Crystal, Symmetry, System, Theory, Remark, Result, expt.
rhombohedral C1 Ta2 Te2, R-3m, -, r²SCAN+D3(BJ), -, D(E) averaged from about 0.2 eV below to about 0.2 eV above EF 0.230 states/eV per atom, -
tetragonal Bi2 O2 Se1, I4/mmm, under 5 GPa, PBEsol, -, lattice parameter a 3.822 Å; lattice parameter c 11.86 Å; mass density 10.14 g/cm³; mean NN distance 2.472 Å; distance from oxygen to the closest atom in its first coordination shell 2.293 Å; largest O–ligand distance in the first coordination shell 2.293 Å, "Bi2 O2 Se1 (tetragonal layered, I4/mmm) at ambient pressure: a = 3.88, c = 12.16 Å"
cubic Hf1 Mo2 Ti1, Fm-3m, -, r2SCAN, doubtful, intrinsic resistivity at 300 K 33.9 μΩ-cm, -
Mn3Co4Ge2, P-3m1, -, HSE06, -, D(E) averaged from about 0.2 eV below to about 0.2 eV above EF 0.228 states/eV per atom; spin polarization P close to the Fermi level 16.53 %; maximum local spin moment 3.894 μ_B, -